First-principles data

TiGeSi (P2/c), (001) surface, 6.5 Å film by DFT-PBEsol => average nearest-neighbor distance ⟨d_NN⟩ 2.543 Å, distance between the top and bottom atomic planes of the slab 4.783 Å, minimum nearest-neighbour distance 2.450 Å
In3GaAl2N6 (P3m1, #156), neutral Ga antisite on the Al site (site 1 of 2), supercell size: 36 atoms, reference: pure elements by SevenNet-l3i5 (machine-learned potential) => ΔE_f 1.57 eV
PbTe (I4/mmm), neutral Pb vacancy, under +1% of biaxial strain in the (001) plane, 32-atom cell by DFT-PBEsol => theoretical largest eigenvalue gap in the neighborhood of the Fermi level 0.626 eV, theoretical E_LUMO − E_HOMO 0.000 eV; vs measured: undoped PbTe (rock salt, Fm-3m): band gap = 0.19 eV (4 K, earlier experiment)
Cd2In3GaO8 (R-3m) by DFT-PBE => volumetric mass density 6.606 g/cm3, average nearest-neighbor distance ⟨d_NN⟩ 2.126 Å, lattice parameter along the a axis 6.531 Å, unit cell dimension c 15.66 Å, average distance d_avg from In to the 6 nearest atoms 2.203 Å, average distance d_avg from Ga to the 6 nearest atoms 2.069 Å